Calculated properties

We ran HSE06 hybrid DFT on the (100) surface plane of K$_{4}$H$_{3}$F [I4/mmm, No. 139] (film thickness 11.0 Å) and found that its slab thickness between the outermost nuclei is 8.463 Å and its separation of the closest pair of atoms is 2.678 Å.
We ran r2SCAN meta-GGA on neutral antisite Ta on the W sublattice (next to 8 Ta) in Ta$_{7}$W$_{5}$ [Cmmm, No. 65] (W-rich limit, 24-atom supercell) and found that its defect formation energy is 0.4 eV.
We ran HSE06 hybrid DFT on the (001) surface plane of RbBeI$_{3}$ [C2/m, No. 12] (film thickness 18.0 Å) and found that its electron affinity is 1.5 eV.
We ran r2SCAN+SOC on S substituting for C (site 2 of 3) in Zr8C5N3 [R-3m] (1 in 10) and found that its DOS near E$_{F}$ (about ±0.4 eV) is 0.254 states/eV per atom.
We ran SevenNet-l3i5 (machine-learned potential) on CaPtZnAl$_{2}$ [I4mm, No. 107] (remark: without LO-TO splitting) and found that its highest optical phonon frequency at Γ is 296 1/cm.
We ran OFR2 on a neutral vacant P site (next to 2 Mo, 1 Nb and 3 Ta) in TaNbMoP$_{3}$ [Cm, No. 8] (supercell of 36 atoms) and found that its DOS near E$_{F}$ (about ±0.4 eV) is 0.450 states/eV per atom.
We ran r2SCAN meta-GGA on Zr$_{2}$MgTi$_{5}$Ru$_{4}$ [I4mm, No. 107] (dopants on nearby sites) and found that its a is 6.191 Å, its c-axis lattice parameter is 20.61 Å and its minimum distance between the two magnesium atoms is 3.023 Å.
We ran r2SCAN+SOC on the (100) surface plane of ZrNi$_{5}$B$_{2}$ [Immm, No. 71] (film thickness 8.4 Å) and found that its DOS near E$_{F}$ (about ±0.2 eV) is 0.490 states/eV per atom.
We ran optB88-vdW on a (101) film of Mg$_{2}$HfZn$_{3}$ (~12 Å slab cut parallel to {310} of the cubic parent structure, with Li occupying the outermost Mg sites) and found that its DOS near E$_{F}$ (about ±0.2 eV) is 0.526 states/eV per atom.
When a Hf-for-Ti substitution (site 2 of 2) in Ti$_{3}$C$_{2}$N [C2/m, No. 12] (1 out of 15) is calculated with r2SCAN+D3(BJ)-ATM+SOC (remark: doubtful: it includes the strain energy of another functional's geometry), the ΔE$_{sub}$ is 0.3 eV.
When a neutral vacant W site (next to 6 Te) in W$_{2}$MoSe$_{2}$Te$_{4}$ [P3m1, No. 156] (36-atom cell, μ$_{i}$ = μ$_{i}$(pure element)) is calculated with BEEF-vdW (remark: doubtful: it includes the strain energy of another functional's geometry), the defect formation energy is 2.0 eV.
When the (100) surface plane of RuIr$_{4}$ [I4/m, No. 87] (film thickness 9.0 Å) is calculated with HSE06 hybrid DFT, the theoretical electronic band gap is 0.0 eV.
When the neutral In self-interstitial in In$_{3}$Al$_{5}$N$_{6}$P$_{2}$ [P3m1, No. 156] (64-atom cell, μ$_{i}$ = μ$_{i}$(pure element)) is calculated with PET-OMat-S (machine-learned potential), the defect formation energy is 4.5 eV.
When neutral antisite Si on the Mn sublattice (next to 11 Mn and 1 Si) in Mn$_{8}$Si [I4/mmm, No. 139] (Mn-rich limit, 27-atom supercell) is calculated with r2SCAN meta-GGA (remark: doubtful: the cells may be in different spin or electronic states, so their differences needn't come from the stated change), the defect formation energy is -10.4 eV.
We ran r2SCAN+rVV10 on an As-for-Si substitution (site 1 of 5) in VCo$_{2}$NiSi$_{5}$ [P3m1, No. 156] (1 out of 20) and found that its DOS near E$_{F}$ (about ±0.4 eV) is 0.236 states/eV per atom.
When a neutral vacant Pt site in a sheet of AcPtI (24-atom cell, μ$_{i}$ = μ$_{i}$(pure element)) is calculated with GGA-PBEsol, the defect formation energy is 1.3 eV.
When Li$_{2}$CuO$_{2}$ [C2/m, No. 12] is calculated with r2SCAN+D4, the theoretical largest spacing between adjacent energy levels near the Fermi level is 1.255 eV and the theoretical E$_{LUMO}$ − E$_{HOMO}$ is 0.794 eV.
When a sheet of Ga2Te5 [Cmc21] (2 layers) is calculated with HSE06+D3, the theoretical electronic band gap is 1.4 eV. Experiment gives Ga2Te5 (I4/m) a smallest direct gap of 1.36 eV (film, optical absorption corrected for scattering).
When a Cd-for-Ga substitution (8-fold site) in SrLaGa$_{2}$ [P$\bar{1}$, No. 2] (1 out of 16) is calculated with HSE06 hybrid DFT, the DOS near E$_{F}$ (about ±0.4 eV) is 0.531 states/eV per atom.
We ran HSE06 hybrid DFT on Se substituting for As (next to 3 Ga and 1 In) in InGa3N2As2 [Pm] (1 in 8) (remark: doubtful: it includes the strain energy of another functional's geometry) and found that its ΔE$_{sub}$ is -0.6 eV.
We ran DFT-LDA on the (001) surface plane of CaNiSi$_{2}$ [Cmcm, No. 63] (film thickness 5.8 Å) (remark: doubtful) and found that its DOS near E$_{F}$ (about ±0.2 eV) is 0.692 states/eV per atom.
When the (110) surface plane of MnPd$_{4}$ [I4/m, No. 87] (film thickness 4.3 Å) is calculated with HSE06 hybrid DFT (remark: not the ground state), the theoretical electronic band gap is 0.0 eV.
We ran HSE06 hybrid DFT on In substituting for Zn in ZnAl3 [C2/m] (1 in 9) and found that its ΔE$_{sub}$ is 0.4 eV.
We ran rSCAN on In [Im$\bar{3}$m, No. 229] and found that its theoretical electronic band gap is 0.0 eV. Experimentally, In (phase not stated) has a band gap of 0 eV (a metal, no gap).